1. skippenite (Bi2TeSe2): HSE06 computed bandgap 1.25 eV; vs measured: Bi2TeSe2 (alloy, R-3m): band gap 0.25 eV (ARPES at 10-80 K)
2. BaK2Po2 (space group C2/m, #12): r2SCAN computed bandgap 2.01 eV
3. BeLi6F8 (space group Fm-3m, #225): HSE06 computed bandgap 11.17 eV
4. Cs2PoI6 (space group Fm-3m, #225): HSE06 computed bandgap 2.18 eV
5. AgCs3I4 (space group I-43m, #217): HSEsol computed bandgap 4.07 eV
6. magnesium perchlorate (space group C2/m, #12): HSE06 computed bandgap 7.78 eV
7. MgGaSe2Br (space group P3m1): DD-r2SCANH with spin-orbit coupling computed bandgap 2.48 eV
8. Th2KSbSe3 (space group Cc, #9): HSE06 computed bandgap 1.08 eV
9. Cu3TlTe2 (space group C2/m, #12): r2SCAN computed bandgap 0.00 eV
10. strontium iodate (space group P-3, #147): HSE06 computed bandgap 5.24 eV
11. rosiaite (lead metaantimonate): HSE06 computed bandgap 3.34 eV; vs measured: optical gap 3.54 eV (taking the edge as indirect, at an unstated temperature, by diffuse reflectance, on a powder)
12. PbLiOBr (space group Pnma, #62): HSE06 computed bandgap 3.36 eV